CrO2F2 (P21/c): calculated and measured properties

Volume. Calculations give 12.22 Å³/atom with r2SCAN+rVV10. Experiment gives 12.49 Å³/atom (153 K, diffraction).